According to r2SCAN meta-GGA, TiWO5 in Amm2 has a density of states within about 0.2 eV of the Fermi energy of 0.053 states/eV per atom. At the GGA-PBE level, TaIr3 in Pm-3m (on the lattice of CrIr3) shows a density of states within about 0.2 eV of the Fermi energy of 0.326 states/eV per atom and an average v$_{F}$ of 6.679 10⁵ m/s. At the HSE06@PBE level, PbZrO3 in Amm2 shows a calculated E$_{gap}$ of 3.65 eV. According to rev-vdW-DF2, H$_{12}$CuGeN$_{2}$O$_{6}$ in P$\bar{1}$, triclinic (in the H$_{12}$CuSnN$_{2}$O$_{6}$ lattice) has a net magnetic moment μ of 0.05 μB per atom. According to PET-OMAD-S (machine-learned potential), hafnium zirconium silicide (HfZrSi$_{4}$) in Pmma, orthorhombic (biaxially strained by -0.5% in the (010) plane) has an atomic volume of 16.0 Å³/atom. At the HSE06@PBE level, cadmium magnesium molybdenum oxide (Cd$_{2}$MgMoO$_{6}$) in I4/m, tetragonal shows a calculated E$_{gap}$ of 3.17 eV. According to GFN1-xTB (tight binding), fluorite-type cobalt disilicide (-1.5% strain applied along the [110] axis) has an atomic volume of 13.6 Å³/atom. As measured, unstrained CoSi2 (Fm-3m) has a volume of 12.87 Å³/atom (diffraction). At the GGA-PBEsol level, thorium technetium silicide (ThTc$_{2}$Si$_{2}$) in I4/mmm, tetragonal (biaxially strained by -0.8% in the (001) plane) shows an atomic volume of 17.3 Å³/atom. According to DFT-LDA, W$_{2}$SSe$_{3}$ in P$\bar{6}$m2, hexagonal (P$\bar{6}$m2 ordering, 15% unlike pairs) (remark: doubtful: it includes the strain energy of another functional's geometry) has an energy relative to the ordered P3m1 structure of 2.471 meV atom⁻¹. At the PBE+D3(BJ) level, PbGePAs in R3m, rhombohedral shows a density of 5.567 g/cc, an average nearest-neighbor distance ⟨d$_{NN}$⟩ of 2.442 Å, a unit-cell parameter a of 3.927 Å, a lattice constant c of 25.85 Å and an average distance from the Ge site to its 4 nearest neighbors of 2.460 Å. At the SevenNet-l3i5+D3(BJ) (machine-learned potential) level, tin magnesium oxide (SnMgO$_{2}$) in P2$_{1}$/m, monoclinic shows an atomic volume of 16.1 Å³/atom. According to GGA-PBE, K2Sr8Si3S5 in Fmm2 (at 1 GPa) has an atomic volume of 29.3 Å³/atom. According to PW91, Cd$_{2}$SeTe in P3m1, trigonal (biaxially strained by +2.4% in the (0001) plane) has a calculated lowest direct bandgap of 0.189 eV. At the HSE06 hybrid DFT level, Li3OCl in Pm-3m (+2.25% biaxial strain in the (111) plane) shows a calculated E$_{gap}$ of 6.37 eV. At the GGA-PBE level, AgIn4 in I4/mmm shows an atomic volume of 25.0 Å³/atom. At the GGA-PBEsol level, Ga$_{2}$InPAs$_{2}$ in Imm2, orthorhombic (biaxially strained by -1% in the (001) plane) shows an atomic volume of 23.3 Å³/atom. According to revTPSS, CsMnI3 in P63/mmc has a net magnetic moment μ of 0.00 μB per atom. According to r2SCAN meta-GGA, gallium aluminum phosphide (GaAl$_{6}$P$_{7}$) in R3m, rhombohedral has a calculated lowest direct bandgap of 2.628 eV. At the GGA-PBEsol level, a sheet of Ge$_{2}$MoCrTe$_{6}$ (isotropic in-plane strain of -1%) shows an EA of 4.84 eV. According to DFT-LDA, vanadium tin sulfide (VSn$_{2}$S$_{6}$) in P$\bar{3}$m1, trigonal (+3% strain applied along the [0001] axis) has a net magnetic moment μ of 0.11 μB per atom. At the GGA-PBE level, GaLiAsCl in I2$_{1}$2$_{1}$2$_{1}$, orthorhombic (biaxially strained by +2% in the (010) plane) (remark: doubtful) shows a maximum first-shell bond length around gallium of 2.698 Å. According to PET-OMat-S (machine-learned potential), calcium magnesium tantalum nitride (CaMgTa$_{2}$N$_{4}$) in I$\bar{4}$m2, tetragonal has a Voigt–Reuss–Hill shear modulus of 138.2 GPa, a Young's modulus (Voigt–Reuss–Hill average) of 341.9 GPa, a C$_{11}$ of 474.1 GPa, a C$_{12}$ of 108.2 GPa, a C$_{13}$ of 91.75 GPa and a C$_{33}$ of 420.9 GPa. According to HSE06@PBE, 4H-carborundum in P6$_{3}$mc, hexagonal (+1.5% biaxial strain parallel to (0001), zero out-of-plane strain) has a calculated lowest direct bandgap of 4.404 eV. When unstrained SiC (3C, F-43m) is measured, the smallest direct gap is 6.0 eV (298 K). According to MEAM (force field), CSi7 in P3m1 (at 3 GPa) has an atomic volume of 17.0 Å³/atom. At the WC level, antiperovskite AlSc$_{3}$C in Pm$\bar{3}$m, cubic (remark: doubtful) shows a density of states within about 0.2 eV of the Fermi energy of 0.216 states/eV per atom. At the DFT-LDA level, AgRbCsSbCl$_{6}$ in F$\bar{4}$3m, cubic shows a hole eff. mass (directional harmonic avg.) of 0.386 m₀. According to r2SCAN meta-GGA, ZnS (zinc monosulfide) in P3m1, trigonal (+0.8% strain applied along the [1$\bar{1}$00] axis) has a unit-cell parameter a of 3.829 Å, a lattice constant c of 31.07 Å, a density of 4.123 g/cc, an average nearest-neighbor distance ⟨d$_{NN}$⟩ of 2.334 Å, a shortest bond length from S to its first coordination sphere of 2.333 Å and a maximum first-shell bond length around sulfur of 2.341 Å. Experimentally, unstrained ZnS (phase not stated) has a density of 4.04 g/cm³. At the rVV10 level, tantalum tin sulfide (TaSn$_{4}$S$_{10}$) in P$\bar{3}$m1, trigonal (+0.8% strain applied along the [1$\bar{1}$00] axis) shows an atomic volume of 23.0 Å³/atom. According to GGA-PBEsol, CoNiCu intermetallic in Imm2, orthorhombic has a unit-cell parameter a of 2.461 Å, a b of 3.519 Å, a lattice constant c of 7.410 Å, a density of 9.374 g/cc, an average nearest-neighbor distance ⟨d$_{NN}$⟩ of 2.450 Å and a shortest bond length from Cu to its first coordination sphere of 2.449 Å. At the GGA-PBEsol level, TaNb2CN2 in Imm2 (+3% biaxial strain in the (001) plane) shows an atomic volume of 11.1 Å³/atom. According to WC, ZrSi (zirconium monosilicide) in F$\bar{4}$3m, cubic (at 12 GPa) (remark: doubtful: the average over energy may be far from the value at the Fermi level itself, and can even change the other way) has a density of states within about 0.2 eV of the Fermi energy of 0.665 states/eV per atom. At the PBE+D3(BJ) level, SnPt2S6 in P-31m (+2% biaxial strain in the (0001) plane) shows an atomic volume of 20.4 Å³/atom.